Simulation summary

GeBi₂Te₄ (#119)
functional: DFT (PBEsol)
energy of formation: -0.05 eV per atom
expt.: GeBi2Te4 (R-3m): formation enthalpy = -114 kJ/mol, or -0.169 eV/atom

ZrCaC₄ (#2), under biaxial strain of +1.2% in the (001) plane
functional: DFT (PBEsol)
longest distance from Zr to its first shell of neighbours: 2.555 Å
strain normal to the (001) plane: -1.371 %

hcp cadmium, under 3 GPa pressure
functional: DFT (PBEsol)
volume: 20.2 Å³ per atom
expt.: Cd (P63/mmc) at ambient pressure: volume = 21.59 Å³/atom (diffraction)

Zn₂SSe (#115)
functional: MACE-MPA-0 (machine-learned potential)
volume: 21.9 Å³ per atom